DFT results

With PBE, we obtain for the (101) surface of AuTl2 [I4/mcm] (4.5 Å film) a surface energy γ of 0.28 J/m².

Calculations on neutral antisite Na on the Ge sublattice in Na2Al2SiGe [P4mm, no. 99] (supercell of 24 atoms) with LDA yield a near-Fermi-level density of states (DOS, window half-width ≈ 0.4 eV) of 0.252 states/eV per atom.

With PBE+D3(BJ), we obtain for a neutral S monovacancy in ordered SnS0.5Se1.5 [P3m1, no. 156] (supercell of 24 atoms) a calculated max. energy gap near EF of 0.322 eV and a calculated ε(lowest unoccupied) − ε(highest occupied) of 0.322 eV.

Calculations on neutral antisite Ge on the Si sublattice (site 2 of 5) in ordered Ge0.5Si2.5N4 [Pm, no. 6] (28 atoms per supercell, pure elements as reference) with PBEsol (remark: doubtful: it includes the strain energy of another functional's geometry) yield a ΔEf of 2.60 eV.

In the lab, bulk Si3N4 (cubic spinel, Fd-3m) shows a band gap of 4.8 eV (powder, soft X-ray absorption and emission spectroscopy). Calculations on a β-Si3N4(0001) slab (5.9 Å thick film) with vdW-DF yield a calculated direct band gap of 2.261 eV.

With r²SCAN, we obtain for an InSn(10-10) slab [P63/mmc, no. 194] (8.0 Å thick film) a surface energy γ of 0.41 J/m².

Calculations on an ordered Ta0.5Nb0.5C(11-20) slab [P-6m2, no. 187] (9.2 Å thick film) with r²SCAN yield a surface energy γ of 2.41 J/m².

Calculations on a PdAuSn8(010) slab [C222, no. 21] (17.4 Å thick film) with PBEsol yield a WF of 4.06 eV.

Calculations on a neutral Ga monovacancy (site 2 of 2) in ScGa2AlO6 [Cm, no. 8] (30 atoms per supercell, pure elements as reference) with LDA (remark: doubtful: it includes the strain energy of another functional's geometry) yield a ΔEf of 9.54 eV.

Calculations on a TiWNi4(100) slab [C2/m, no. 12] (15.7 Å thick film) with WC (remark: doubtful: it includes the strain energy of another functional's geometry) yield a surface energy γ of 3.20 J/m².

Calculations on an InCu3O2(0001) slab [R-3m, no. 166] (9.7 Å thick film) with RPBE (remark: doubtful: it includes the strain energy of another functional's geometry) yield a surface energy γ of 0.13 J/m².

With vdW-DF-C09, we obtain for ReCoP [Pnma] a near-Fermi-level density of states (DOS, window half-width ≈ 0.4 eV) of 0.814 states/eV per atom.

With LDA, we obtain for ordered Zr0.5Ti0.5O2 [I-4m2, no. 119] an average volume per atom of 12.5 Å^3/atom.

Calculations on a sheet of WMoS4 [Pmma] (2 layers) with HSE06 yield an electron affinity of 3.96 eV.

With LDA, we obtain for a neutral O monovacancy (3-fold site) in InCu7O4 [C2/m, no. 12] (24 atoms per supercell, pure elements as reference) (remark: doubtful: it includes the strain energy of another functional's geometry) a ΔEf of 2.79 eV.

Calculations on SiC3 [Fmm2, no. 42] with GFN1-xTB (tight binding) yield an orientationally averaged effective hole mass (harmonic average) of 1.309 m0, a highest Gamma-point phonon wavenumber of the calculated cell of 1052 cm-1 and an alloy formation energy referenced to the I4/mmm phases of silicon and carbon of 475.4 meV per atom.

With PBEsol, we obtain for AgCuAl3 [P3m1, no. 156] (remark: without LO-TO splitting) a highest optical phonon frequency at Γ of 336 cm-1.

Calculations on an atomically thin sheet of NbS2Br2 [P-1, no. 2] (number of layers: 1) with HSE06@PBE yield a calculated direct band gap of 2.577 eV.

Calculations on an YB4(100) slab [P4/mbm, no. 127] (7.0 Å thick film) with PBE (remark: doubtful: it includes the strain energy of another functional's geometry) yield a surface energy γ of 2.57 J/m².

With PBE, we obtain for Al substituting for Ge in Ge2SiN4 [I-42d] (1 in 8) a lattice constant a of 6.793 angstrom, a cell length c of 6.657 angstrom, a mean dopant-site bond length (CN = 4) of 1.877 angstrom and a volume change per atom of 0.156 %.

Calculations on a Pt-on-Cr substitution in CaCr2O4 [I41/amd, no. 141] (1 of 8 replaced) with PBEsol yield a total spin moment ms of the cell of 20 μB and a largest local magnetic moment (spin contribution) of 2.837 μB.

When LiNb0.75Ta0.25O3 (alloy, R3c) is measured, the band gap is 4.1 eV (diffuse reflectance). With LDA, we obtain for Li4TaNb3O12 [R3] a calculated bandgap of 3.42 eV.

Calculations on neutral antisite Sc on the Pt sublattice in CaScPt4 [F-43m, no. 216] (supercell of 24 atoms) with SCAN yield a near-Fermi-level density of states (DOS, window half-width ≈ 0.4 eV) of 0.581 states/eV per atom.

With AM05, we obtain for an ordered InTe0.5Se0.5(110) slab [P4/mmm, no. 123] (15.3 Å thick film) a near-Fermi-level density of states (DOS, window half-width ≈ 0.2 eV) of 0.516 states/eV per atom.

Calculations on a neutral Se monovacancy (next to 3 W) in TaW2SnSe3S5 [P3m1, no. 156] (supercell of 48 atoms) with r²SCAN yield a near-Fermi-level density of states (DOS, window half-width ≈ 0.4 eV) of 0.304 states/eV per atom.

Calculations on a neutral Ga interstitial in CuPt-ordered GaP0.5As0.5 [R3m, no. 160] (28 atoms per supercell, pure elements as reference) with rSCAN (remark: doubtful: it includes the strain energy of another functional's geometry) yield a ΔEf of 3.40 eV.

With revTPSS, we obtain for CsRbSnI6 [F-43m, no. 216] (remark: doubtful: the cell and its end members may not have kept one structure) a mixing energy relative to Cs2SnI6 and Rb2SnI6 in the Fm-3m structure of 0.289 meV per atom.

With PBEsol, we obtain for P substituting for Se in a sheet of MoSe2 (4.17% P) (remark: doubtful) a WF of 5.39 eV.

Calculations on a neutral C monovacancy in 3C-SiC (54-atom host supercell, Si-rich regime) with PBE yield a ΔEf of 3.89 eV.

Calculations on Ag4CaCdN2I2 [I4/mmm] with PBE yield an average volume per atom of 20.5 Å^3/atom.

With rSCAN, we obtain for SnSi2N4 [P21/m, no. 11] a calculated direct band gap of 2.794 eV.

Calculations on an As-on-Se substitution in ordered PbSe0.5Te0.5 [P-1, no. 2] (1 of 8 replaced) with r2SCAN+rVV10 (remark: doubtful: it includes the strain energy of another functional's geometry) yield a substitutional energy of 1.68 eV.